Cu2CaP [I-4m2]
functional: rev-vdW-DF2
energy of formation: -0.46 eV per atom

TiSiC2 [P63mc]
functional: DFT-PBEsol
remark: doubtful
mean electronic relative permittivity: 15.07
long-wavelength refractive index (mean over directions): 3.882

SrMn2Sb2 [P-3m1]
functional: DFT-PBEsol
remark: not the ground state
density of states within about 0.2 eV of the Fermi level: 1.209 states/eV per atom
spin polarisation near the Fermi level: -51.57 %
largest spin moment on one atom: 3.246 μB

TaMoC2 [P63/mmc]
functional: hybrid DFT (HSE06)
remark: doubtful: it includes the strain energy of another functional's geometry
energy of formation: -0.22 eV per atom

AlBN2 [Pmc21]
functional: DFT (r2SCAN)
lattice constant a: 2.825 Å
lattice constant b: 5.003 Å
lattice constant c: 4.554 Å
density: 3.396 g/cm³
mean distance to the nearest neighbour: 1.659 Å
shortest distance from B to its first shell of neighbours: 1.558 Å

L12 Rh3Ta, +2.25% shear, axes [110] and [001]
functional: WC
density of states within about 0.2 eV of the Fermi level: 0.530 states/eV per atom
mean Fermi velocity: 5.290 10⁵ m/s

Al2NP [Pmc21], -3% biaxial strain in the (010) plane
functional: DFT (r2SCAN)
remark: without LO-TO splitting
top optical phonon: 710 cm⁻¹

PdCoY2C [P4/mmm]
functional: hybrid DFT (HSE06)
volume: 17.5 Å³ per atom

Cu2MgGeTe4 [I-42m], pressurized to 8 GPa
functional: DFT (r2SCAN)
lowest optical phonon at the zone centre (negative if imaginary): 24.16 cm⁻¹

Y2Au2Sn [Immm]
functional: DFT (r2SCAN)
density: 9.687 g/cm³
mean distance to the nearest neighbour: 2.898 Å
lattice constant a: 4.283 Å
lattice constant b: 6.439 Å
lattice constant c: 8.585 Å
mean distance from the Au site to its 10 nearest neighbours: 3.074 Å

GeSiO4 [Pmmm]
functional: hybrid DFT (HSE06)
calculated smallest direct gap: 5.220 eV

TiSrN2 [R-3m]
functional: hybrid DFT (HSE06)
remark: doubtful
calculated band gap: 0.64 eV
experimental value: TiSrN2 (P4/nmm): band gap = 1.63 eV (polycrystal, optical absorption edge)